DFT results

formula	space group	case	measured	method	remark	result
rock salt SnSb	-	-	-	r2SCAN+rVV10	-	density of states within about 0.2 eV of the Fermi level 0.377 states/eV per atom; mean Fermi velocity 14.68 10⁵ m/s
Sn₂GeTe₃	No. 164	ε_biax = +2% in the (0001) plane	-	DFT-PBEsol	-	lattice constant a 4.408 Å; lattice constant c 10.59 Å; density 6.458 g/cm³; mean distance to the nearest neighbour 3.074 Å; shortest distance from Te to its first shell of neighbours 3.003 Å; longest distance from Te to its first shell of neighbours 3.147 Å
Hf3P2Se2S	Amm2	at 6 GPa	-	DFT-PBE	-	density of states within about 0.2 eV of the Fermi level 0.177 states/eV per atom
PbSiGe2	P3m1	-	-	MACE-MPA-0 (machine-learned potential)	-	elastic constant C44 17.24 GPa
ZnTiH6	Imma	-	-	DFT-PBEsol	-	density of states within about 0.4 eV of the Fermi level 0.309 states/eV per atom; spin polarisation near the Fermi level 6.22 %; largest spin moment on one atom 0.303 μB
WCrO₆	-	atomically thin sheet	-	DFT-PBE	-	mean distance to the nearest neighbour 1.725 Å; height between the outermost atoms 6.216 Å; lattice constant a 3.585 Å; lattice constant b 3.901 Å; mean distance from the Cr site to its 5 nearest neighbours 1.856 Å
Cd₅ZnTe₆	No. 12	-	-	DFT (r2SCAN)	-	formation energy -0.4 eV per atom
h-BN	P63/mmc	-	-	DFT (LDA)	-	lowest optical phonon at the zone centre (negative if imaginary) 56.34 cm⁻¹
AlSe	-	atomically thin sheet, uniaxially strained by +1.5% along a shortest lattice vector, transverse dimensions unchanged	-	HSE06@PBE	-	computed smallest direct gap 3.140 eV
La₂ScAlO₆	No. 123	pressurized to 20 GPa	-	DFT-PBE	-	change in volume -9.080 %
In₂GaAlO₄	No. 164	-	-	MACE-MPA-0 (machine-learned potential)	-	lowest optical phonon at the zone centre (negative if imaginary) 42.99 cm⁻¹
fluorite-type CoSi2	Fm-3m	+1.6% biaxial strain in the (001) plane	-	MACE-MPA-0 (machine-learned potential)	-	energy relative to the unstrained cell 3.447 meV/atom; mean in-plane stress, positive in tension 2.673 GPa
MoOS	No. 216	[001]–[110] shear strain: +3.6%	-	DFT-PBE	without LO-TO splitting	highest zone-center phonon frequency 389 cm⁻¹
ZrSi	No. 225	-	-	DFT (r2SCAN)	-	longitudinal speed of sound in a polycrystal 6.031 km/s; transverse speed of sound in a polycrystal 3.154 km/s; elastic Debye temperature 388.9 K
Mo₃ReS₄Se₄	No. 156	-	-	PBE+D3(BJ)	-	computed band gap 0.0 eV
AlFe₃O₆	No. 146	-	-	DFT-PBEsol	-	volume 9 Å³ per atom
LiHF₂	No. 123	-	LiHF2 (R-3m): formation enthalpy = -945.3 kJ/mol (298 K)	PET-MAD-S 1.6 (machine-learned potential)	-	formation energy -0.6 eV per atom
CaLa₂TiO₆	No. 14	-	-	DFT-PBEsol	-	computed smallest direct gap 3.318 eV
CsCl-type MgPd	No. 221	under uniaxial strain of +2% in the [001] direction	unstrained MgPd (Pm-3m): volume = 15.78 Å³/atom (diffraction)	AM05	-	volume 16 Å³ per atom
ZrFeH2	Cmmm	-	-	DFT-PBEsol	-	density of states within about 0.2 eV of the Fermi level 0.630 states/eV per atom; spin polarisation near the Fermi level -9.96 %; largest spin moment on one atom 0.281 μB
BaSrO2	R-3m	-3% biaxial strain in the (0001) plane	-	HSEsol	-	computed smallest direct gap 3.842 eV
spinel CdAl₂Se₄	-	-	CdAl2Se4 (I-4): volume = 25.20 Å³/atom (diffraction)	SCAN	-	volume 23 Å³ per atom
Al₂PAs	No. 160	under uniaxial strain of +0.75% in the [112̄0] direction	-	PBE+D4	-	volume 22 Å³ per atom
CuAsF₄	No. 166	at the lattice parameters of CuSbF₄	-	DFT (LDA)	-	mean electron effective mass 1.11 electron masses